- ZrAg5 (C2/m), (100) surface, 13.1 Å film: SCAN+rVV10 (remark: doubtful: it includes the strain energy of another functional's geometry) surface energy per unit area 1.4 J/m²
- CrFe2Rh3 (Cmmm), (010) surface, 11.2 Å film: DFT-r2SCAN (remark: doubtful) E_vac − EF 4.7 eV
- Zr6C3N2 (C2/m, No. 12): DFT-PBEsol average DOS within approximately ±0.4 eV of the Fermi level 0.304 states/eV per atom
- Al5InAs6 (C2, No. 5), neutral indium vacancy (VIn), 48-atom cell: DFT-PBEsol (remark: doubtful: the moment doesn't fit the electron count, so bands are partly filled on this k-mesh) total magnetic moment per cell 0.568 μ_B, maximum local spin moment 0.095 μ_B
- Al5GaP4As2 (P3m1, No. 156), neutral gallium on the phosphorus site (GaP) (site 1 of 4), 36-atom cell: DFT-r2SCAN mean outward relaxation of the nearest neighbours around the defect 0.104 angstrom, largest host-atom relaxation distance 0.109 angstrom
- PdV2S2Se4 (C2/m), sheet, 1 layer: DFT (LDA) average DOS within approximately ±0.2 eV of the Fermi level 0.273 states/eV per atom
- Mg2Co3Ga, (10-10) film, about 8 Å thick (on the ordered crystal's own axes), with Fe for the outermost Co: DFT-PBEsol E_vac − EF 3.9 eV
- scheelite-type strontium chromate(VI), tungsten on the chromium site (WCr), 1 in 4: DFT-HSE06 theoretical largest spacing between adjacent energy levels near the Fermi level 4.149 eV, theoretical E_gap (HOMO-LUMO) 4.149 eV; vs expt.: undoped SrCrO4 (P21/c): band gap 2.44 eV (powder, UV-visible diffuse reflectance)
- (10-10) ordered PbSn2S1.5Se1.5 surface (P-3m1, No. 164), 3.6 Å film: DFT (LDA) electron affinity χ 4.1 eV
- (100) Sc5AsSe4 surface (Immm, No. 71), 7.6 Å film: rev-vdW-DF2 average DOS within approximately ±0.2 eV of the Fermi level 0.649 states/eV per atom
- ordered Sc0.5Ga0.25Al0.25N (C2/m, No. 12): EV93 (remark: doubtful) CBM effective mass 0.46 m0
- Hf3NiGe2 (Pnma), (100) surface, 10.6 Å film: r2SCAN+rVV10 E_vac − EF 4.3 eV